First-principles data

GGA-PBEsol gives Sn_In (site 1 of 2) in orthorhombic In4GaAlAs6 in C222 (1 in 8) (remark: doubtful: it relaxed to a cell whose proportions differ from the given one's by over 8%) a substitution energy of 0.73 eV. DFT-LDA gives trigonal Ir7Rh2 in P-31m a density of states within about 0.2 eV of the Fermi level of 1.037 states/eV per atom. HSE predicts that Hf substituting for Zr in ZrNb3C3 in R3m (1 in 4) has a density of states within about 0.4 eV of the Fermi level of 0.451 states/eV per atom. HSEsol gives the (10-10) face of hexagonal Mg2Ni3As in P63/mmc (12.9 Å film) a calculated band gap of 0.00 eV. r2SCAN+SOC gives the (1 1 0) face of tetragonal Rh3Cu4 in I4/mmm (9.4 Å film) a work function of 4.93 eV. r2SCAN+D3(BJ) gives rhombohedral Ta4BiS7 in R-3m (far pair) a shortest distance between the two Bi atoms of 4.550 Å. r²SCAN predicts that the (0 1 0) face of monoclinic Ag2HgGeS3Te in Cm (8.0 Å film) has a calculated smallest direct gap of 1.792 eV. PBEsol+SOC gives vanadium substituting for Ta (13-fold site) in a sheet of Ta2S (25% V) (remark: doubtful: the moment doesn't fit the electron count, so bands are partly filled on this k-mesh) a net spin moment of the cell of 0.779 μB, a largest spin moment on one atom of 0.678 μB and a largest orbital moment on one atom, in size of 0.012 μB. GGA-PBEsol predicts that Mn_Ti in hexagonal TiTaAlC in P-6m2 (1 in 8) has a substitution energy of 1.76 eV. r²SCAN gives orthorhombic ZrRu in Cmcm a density of 9.063 g/cm³, a mean distance to the nearest neighbour of 2.684 Å, a lattice constant a of 3.239 Å, a lattice constant b of 19.23 Å, a lattice constant c of 4.525 Å and a mean distance from Ru to its 11 nearest neighbours of 2.918 Å. HISS gives alpha-PbO2-type tin dioxide in Pbcn a calculated widest gap near the Fermi level of 4.653 eV and a calculated gap between filled and empty levels of 4.653 eV. Experiment gives SnO2 (Pbcn) a band gap of 3.74 eV (film, optical transmission). GGA-PBEsol gives a (001)-oriented film of CrP4 (chromium tetraphosphide) (about 11 Å thick) a density of states within about 0.2 eV of the Fermi level of 0.348 states/eV per atom, a spin polarisation near the Fermi level of 14.54 % and a largest spin moment on one atom of 1.169 μB. HISS predicts that the (0 0 1) face of tetragonal K2NaNbSe4 in I-42m (10.9 Å film) has an ionization potential of 6.10 eV. r²SCAN predicts that the (1 1 0) face of half-Heusler HfPtPb (6.8 Å film) has a mean distance to the nearest neighbour of 2.763 Å, a distance between the film's outermost nuclei of 5.419 Å and a shortest distance between two atoms of 2.648 Å. optB88-vdW predicts that monoclinic YInS3 in Cm has a calculated band gap of 0.96 eV. r2SCANh gives a neutral S vacancy in In3GaS3Se3 in R3 (40-atom cell) a calculated widest gap near the Fermi level of 0.943 eV and a calculated gap between filled and empty levels of 0.943 eV. GGA-PBEsol predicts that a neutral Np-on-Na antisite (site 2 of 3) in Na5NpO6 in C2/m (36-atom cell) (remark: doubtful) has a largest spin moment on one atom of 1.960 μB. GGA-PBEsol gives Au_Rh in tetragonal Ti2Rh in I4/mmm (1 in 9) a density of states within about 0.4 eV of the Fermi level of 0.660 states/eV per atom. PET-OMAD-S (machine-learned potential) predicts that P_Te (next to 1 Ca and 5 La) in tetragonal CaLa4Te5 in I4/m (1 in 15) has a substitution energy of -0.35 eV. GGA-PBEsol gives rutile vanadium dioxide in P42/mnm a density of states within about 0.4 eV of the Fermi level of 0.541 states/eV per atom, a spin polarisation near the Fermi level of 69.68 % and a largest spin moment on one atom of 0.862 μB. BEEF-vdW gives monoclinic Ca2Ti3O8 in C2/m a calculated smallest direct gap of 3.048 eV. r2SCAN0 gives As_N (next to 2 Ga and 2 In) in orthorhombic InGa4N5 in Imm2 (1 in 15) a calculated widest gap near the Fermi level of 2.102 eV and a calculated gap between filled and empty levels of 2.102 eV. Experiment gives InGa4N5 (alloy, P63mc) a band gap of 2.66 eV (film, 45 nm, band-edge photoluminescence peak). HSE12s predicts that tetragonal Sr4Ti2MoRuO12 in I4/mmm has a volume of 11.9 Å³ per atom. HSE03 predicts that the (11-20) face of rhombohedral Mn3Co3Si2 in R3m (3.9 Å film) has a calculated band gap of 0.00 eV.